crystal; space group; method; result; expt.
beryllium aluminate; Pnma; DFT-r2SCAN; formation energy -3.23 eV/atom; formation enthalpy -2300.8 kJ/mol, or -3.4066 eV/atom (chrysoberyl, 298.15 K)
Bi3FeMo2O12; C2/c; DFT-PBEsol; "lattice constant a 16.843 Å; lattice constant b 11.582 Å; lattice constant c 5.268 Å; cell angle β 107.83 degrees"; -
L12 LaPd3; -; BLYP; formation energy -0.86 eV/atom; -
PbFeO(BO3); Pnma; DFT-r2SCAN; "lattice constant a 7.046 Å; lattice constant b 5.975 Å; lattice constant c 8.388 Å"; a = 6.984, b = 5.974, c = 8.345 Å (diffraction, on the paper's own axes)
sodium iridate; C2/m; PBE0; formation energy -1.24 eV/atom; -
3C-silicon carbide; -; PBE+D3; formation energy -0.28 eV/atom; formation enthalpy -73.1 kJ/mol (give or take 0.033, at 298 K)
antifluorite magnesium germanide; Fm-3m; PET-OMat (a learned potential that was trained on PBE), at its own relaxed structure and not DFT's; formation energy -0.27 eV/atom; formation enthalpy -103 kJ/mol (least negative of the published measurements)
tetragonal YLF; -; DFT-PBEsol; "elastic constant C33 164 GPa; elastic constant C44 38.7 GPa; elastic constant C66 21.9 GPa"; C33 156 GPa (ultrasonic), C44 40.6 GPa (ultrasonic), C66 17.7 GPa (ultrasonic)